Computed values

compound, space group, system, method, remark, mean atomic volume [Å^3/atom], measured
monoclinic C₃H₃BrN₂S₃, P2₁/m, -, HSE06+D3(BJ), -, 16, -
MgHg3S4, R3m, +0.8% biaxial strain in the (0001) plane, BLYP+D3(BJ), -, 26, -
tetragonal TiIr₂Al₅, I4/mmm, -, HSE06, -, 15, -
NiGaSe2, P-4m2, at 1.5 GPa, r²SCAN, -, 20, -
cubic TaCo₂, Fd3̄m, at 6 GPa, r²SCAN, doubtful, 13, TaCo2 (Fd-3m) at ambient pressure: volume = 12.59 Å³/atom (diffraction)
Sc6TeO12, R-3, at 4 GPa, HSE06, -, 11, -
tetragonal Ti₄PdCu, P4/mmm, -, PBEsol, -, 15, -
orthorhombic W₂MoCo₃, Pmm2, -, HSE06, -, 13, -
cubic SrNbO₃, -, -, CHGNet 0.3.0 (machine-learned potential), -, 14, SrNbO3 (Pnma): volume = 13.07 Å³/atom (diffraction)
Sr4Zr3O10, I4/mmm, +2% uniaxial strain along [110], PBEsol, -, 15, -
TaW3C2N2, Cm, +1.6% uniaxial strain along [001], PBEsol, -, 10, -
monoclinic Ca₂USb₂O₁₀, C2/m, -, r²SCAN, -, 14, -
orthorhombic Sn₈Se₅STe₂, F222, -, PET-MAD-S 1.6 (machine-learned potential), -, 28, -
Sr2PtAl, R3m, +1.2% biaxial strain in the (0001) plane, PET-OMat-S (machine-learned potential), -, 35, -
monoclinic Sc₂Mn₂CSi₂, C2/m, treated as non-magnetic, r²SCAN, -, 14, -
tetragonal Zr₂MnIr₂RuAl₂, P4̄m2, -, HSE03, doubtful, 16, -
orthorhombic TaAu₃, Pmmn, -, r²SCAN, -, 17, -
orthorhombic WCo₆Al₅, Cmmm, opposite spins on successive (001) layers, PBEsol, -, 12, -
monoclinic TaZrCoSi₂, C2/m, -, r²SCAN, -, 15, -
epsilon-Ti₂N, -, -4.5% uniaxial strain parallel to [001], r²SCAN, -, 12, unstrained Ti2N (P42/mnm): volume = 12.37 Å³/atom (diffraction)
V2Ru3Ir3, R-3m, -, SOGGA, -, 13, -
ScRh4In3, R-3m, -, HISS, -, 16, -
orthorhombic MgZnSeTe, Pmm2, -, SevenNet-l3i5 (machine-learned potential), -, 29, -
orthorhombic Au₉CuAg₂, Cmmm, -, SevenNet-l3i5 (machine-learned potential), -, 18, -
monoclinic Mo₂SSe₃, Pm, -, r²SCAN+rVV10, -, 21, -
trigonal Ta₂WVTe₈, P3m1, -0.8% (0001) biaxial strain, r²SCAN+rVV10, -, 27, -
ilmenite-type LiNbO3, R-3, -, SevenNet-0 (machine-learned potential), -, 12, volume = 11.26 Å³/atom (diffraction)
hexagonal MgCdCu₃Sn, P6₃mc, -, HSE12, -, 17, -
tetragonal BaSrTi₂O₆, P4mm, -0.8% (001) biaxial strain, PBEsol, -, 12, -
cubic TiCoCuAl, F4̄3m, -, PET-OMat-S (machine-learned potential), -, 13, -
monoclinic ZrSn₂S₄Se₂, C2/m, +1.5% (001) biaxial strain, HSE06+D3, -, 25, -
cubic Eu₂LuTaO₆, Fm3̄m, -, PBE+U, -, 14, -